zircon-type lutetium orthovanadate (space group I41/amd, no. 141), at a pressure of 6 GPa | r2SCAN | average volume per atom 12 Å³ per atom [experiment: LuVO4 (I41/amd) at ambient pressure: volume = 12.80 Å³/atom (298 K, diffraction)]
orthorhombic SrPbSb2O4Cl2 (space group Amm2, no. 38) | HSE06 | average volume per atom 19 Å³ per atom
rhombohedral CaIn2TiO6 (space group R3, no. 146), at a pressure of 9 GPa | r2SCAN | average volume per atom 12 Å³ per atom
monoclinic Ca2CdIBr5 (space group Cm, no. 8), uniaxial strain ∥ [010]: +2.4% | HSE06+D3(BJ) | average volume per atom 32 Å³ per atom